- YAl<sub>2</sub> (yttrium dialuminide) in I4<sub>1</sub>/amd: mBEEF mean atomic volume 20 Å3/atom
- Nb<sub>3</sub>WMo<sub>8</sub> in Immm: DFT-r2SCAN mean atomic volume 16 Å3/atom
- Ta3W3Si2Ge in P-62m: PET-OMat-S (machine-learned potential) mean atomic volume 16 Å3/atom
- Cs<sub>6</sub>AgAu<sub>3</sub>I<sub>2</sub> in C2: DFT-HSE06 mean atomic volume 56 Å3/atom
- Au<sub>3</sub>Al<sub>3</sub>SeS<sub>5</sub> in Cm: DFT-r2SCAN mean atomic volume 20 Å3/atom
- Ca<sub>4</sub>Pd<sub>3</sub>PtIn<sub>2</sub> in P1: DFT-r2SCAN mean atomic volume 23 Å3/atom
- cementite (triiron carbide): DFT-HSE06 mean atomic volume 10 Å3/atom; vs experiment: volume = 9.68 Å³/atom (160 K, diffraction)
- WNi<sub>8</sub> in I4/mmm: DFT-PBEsol mean atomic volume 11 Å3/atom
- Zn3Cd3B2P2O14 in P1: DFT-r2SCAN mean atomic volume 12 Å3/atom
- CaTaPd<sub>6</sub> in P4/mmm: DFT-r2SCAN mean atomic volume 16 Å3/atom
- Sr<sub>2</sub>CoTcO<sub>6</sub> in I4/m: MACE-MPA-0 (machine-learned potential) (remark: not the ground state) mean atomic volume 13 Å3/atom
- ordered In<sub>0.2</sub>Ga<sub>0.8</sub>As<sub>0.2</sub>Sb<sub>0.8</sub> in R3m: DFT-r2SCAN mean atomic volume 29 Å3/atom
- Ca<sub>3</sub>MgNb<sub>2</sub>N<sub>6</sub> in P1: optB88-vdW mean atomic volume 15 Å3/atom
- ordered CaRhFeAs<sub>0.5</sub>P<sub>1.5</sub> in C2: DFT-r2SCAN mean atomic volume 16 Å3/atom
- LaZnGe in Cmcm: DFT-PBEsol mean atomic volume 22 Å3/atom
- MgHfSb in Fmmm: MS-PBEl mean atomic volume 23 Å3/atom
- TiRu3RhAl3 in P4mm: DFT-r2SCAN mean atomic volume 14 Å3/atom
- Y3BiO4Se2 in Amm2: r2SCAN+rVV10 mean atomic volume 18 Å3/atom
- YbMgSn in P-62m: SevenNet-l3i5 (machine-learned potential) mean atomic volume 27 Å3/atom
- Mg<sub>2</sub>NiS<sub>2</sub>O<sub>2</sub> in Cmmm: DFT (LDA) mean atomic volume 13 Å3/atom
- alpha-elemental chromium: DFT-r2SCAN mean atomic volume 11 Å3/atom; vs experiment: volume = 11.99 Å³/atom (diffraction)
- Mg<sub>2</sub>LaPt<sub>2</sub> in Fmmm: DFT-r2SCAN mean atomic volume 21 Å3/atom
- NbAu4 in I4/m: DFT-PBEsol mean atomic volume 17 Å3/atom
- InYGa in P-62m: PET-OMAD-S (machine-learned potential) mean atomic volume 22 Å3/atom